[GGA-PBEsol] Co3Ag7 [C2/m]: magnetic moment = 0.51 μB/atom
[HSE] Fe1 Zn12 [#204]: magnetic moment = 0.22 μB/atom
[GGA-PBEsol] ScMnCl5 [C2/c], spins parallel: magnetic moment = 0.71 μB/atom
[OFR2] Co3 Ni1 [#194], ε_[1-100] = -2.4%, uniaxial: magnetic moment = 1.39 μB/atom
[GGA-PBEsol] Co3 Cu1 Ni3 Pt1 [#69]: magnetic moment = 0.92 μB/atom
[BEEF-vdW] Ti5VAg8 [Cmmm], +2.4% biaxial strain in the (001) plane (remark: not the ground state): magnetic moment = 0.16 μB/atom
[r²SCAN] Al2 B6 Fe6 Ga1 [#12]: magnetic moment = 0.59 μB/atom
[r²SCAN] Co2 Ti1 Zr1 [#225]: magnetic moment = 0.47 μB/atom
[v2-sregTM] Ba1 Mn1 Sb1 [#129] (remark: not the ground state): magnetic moment = 1.32 μB/atom
[LAK] Co1 Ta1 [#123] (remark: not the ground state): magnetic moment = 0.96 μB/atom
[HSE] Fe5 Sc4 Zr1 [#123], at a pressure of 6 GPa (remark: doubtful): magnetic moment = 0.85 μB/atom
[r²SCAN] Pt2NiZn [I4/mmm], spins alternating (110) planes: magnetic moment = 0.00 μB/atom
[GGA-PBEsol] FeCoPd4Si10 [C2/m]: magnetic moment = 0.02 μB/atom
[LDA] Co6 Ge1 Zn1 [#123], FM: magnetic moment = 0.94 μB/atom
[B3LYP] H4FeO2Cl2 [C2/m], +3% uniaxial strain along [001]: magnetic moment = 0.44 μB/atom [experiment: unstrained H4FeO2Cl2 (C2/m): saturation moment per atom = 0.4722 μB (in a saturating field, 4 K, static-field magnetization)]
[r²SCAN] Ag4 Co1 Cu3 [#6]: magnetic moment = 0.00 μB/atom
[HSE] Ni3Ir2PtCu9 [Cm]: magnetic moment = 0.25 μB/atom
[r²SCAN] Re3 S6 Se2 V1 [#156]: magnetic moment = 0.28 μB/atom
[MS-B86bl] Fe3 N2 [#139], magnetic moments reversed on every other (100) plane: magnetic moment = 0.00 μB/atom
[LDA] Br3 V1 [#12], magnetic moments reversed on every other (001) plane: magnetic moment = 0.00 μB/atom
[mBJ] O3 Pb1 V1 [#11], magnetic moments reversed on every other (010) plane: magnetic moment = 0.00 μB/atom
[PBEsol+SOC] Sb1 U1 [#194], optimized from the NiAs prototype: magnetic moment = 1.12 μB/atom
[HSE] Fe2 Mn1 Si1 [#225], (001) plane strained biaxially by -2%: magnetic moment = 0.75 μB/atom [experiment: unstrained Fe2 Mn1 Si1 (L2_1, Fm-3m): saturation moment per atom = 0.583 μB]
[r²SCAN] Fe5Pt4Pd [Pmmm], at 8 GPa: magnetic moment = 1.78 μB/atom